trinickel aluminide [Fm-3m], pressurized to 3 GPa / MACE-MPA-0 (machine-learned potential) / cell volume per atom: 11.2 Å^3/atom
zinc-blende cadmium telluride, +3% biaxial (111) strain at constant perpendicular cell length / PBEsol / E_strained − E_unstrained: 16.58 meV/atom / mean biaxial stress (tension positive): 2.561 GPa
CdHgSeTe [R3m] / PBE / total-energy difference E − E_I-4m2: 7.59 meV/atom
IrCo [Pm] / PBE / cell volume per atom: 12.9 Å^3/atom
WMn3Zn4 [P4/mmm] / PBEsol / calculated density: 9.543 g cm⁻³ / average nearest-neighbor distance: 2.553 Å / length of lattice vector a: 6.190 Å / length of lattice vector c: 2.771 Å / average of the 8 shortest interatomic distances from the W site: 2.667 Å
V₆Zn₂CSe [P4/mmm] / MACE-MPA-0 (machine-learned potential) (remark: without LO-TO splitting) / highest optical phonon frequency at Γ: 906 cm⁻¹
CsVMo₂O₈ [P-3m1], pressurized to 8 GPa / PW91 / largest atomic spin magnetic moment: 1.500 Bohr magnetons
Ti₃Nb₂VN₆ [Amm2], +3% biaxial (001) strain at constant perpendicular cell length / PBEsol / average DOS within approximately ±0.4 eV of the Fermi level: 0.489 states/eV per atom
PtNi₂ [P-3m1] / MACE-MPA-0 (machine-learned potential) / E_form: 0.01 eV/atom
hexagonal sodium bismuthide [P6₃/mmc] / HSEsol / calculated E_g: 0.22 eV [observed: Na3Bi (P63/mmc): band gap = 0.36 eV (film, 1 layer, 5 K, scanning tunnelling spectroscopy)]
CoPd [P-6m2] / MACE-MPA-0 (machine-learned potential) / cell volume per atom: 13.4 Å^3/atom
Ge2Sb2Te5 [Cm], -2% biaxial strain in the (001) plane / PBE / length of lattice vector a: 13.40 Å / cell parameter along the b axis: 5.995 Å / length of lattice vector c: 9.550 Å / calculated density: 6.077 g cm⁻³ / average nearest-neighbor distance: 2.853 Å / minimum first-shell coordination distance d_min of Sb: 2.881 Å [observed: unstrained Ge2Sb2Te5 (phase not stated): density = 6.15 g/cm³ (approximate)]
Ti2CN [R-3m], at 10 GPa / rev-vdW-DF2 / cell volume per atom: 9.4 Å^3/atom
Hf2N2S [P63/mmc] / PBE / Debye temperature Θ_D from the average sound velocity: 383.7 K
MgGaAlO₄ [Imma], biaxial ε_∥ = -1%, (001) plane / PBE / E_strained − E_unstrained: 1.536 meV/atom / mean biaxial stress (tension positive): -2.255 GPa
Au₄In₇Sb [R3m] / SevenNet-0 (machine-learned potential) / Hill-averaged shear modulus G_H: 6.01 GPa / isotropic Young's modulus in the Voigt–Reuss–Hill (VRH) scheme: 17.30 GPa / C11: 55.52 GPa / C12: 41.41 GPa / C13: 42.92 GPa / C33: 56.58 GPa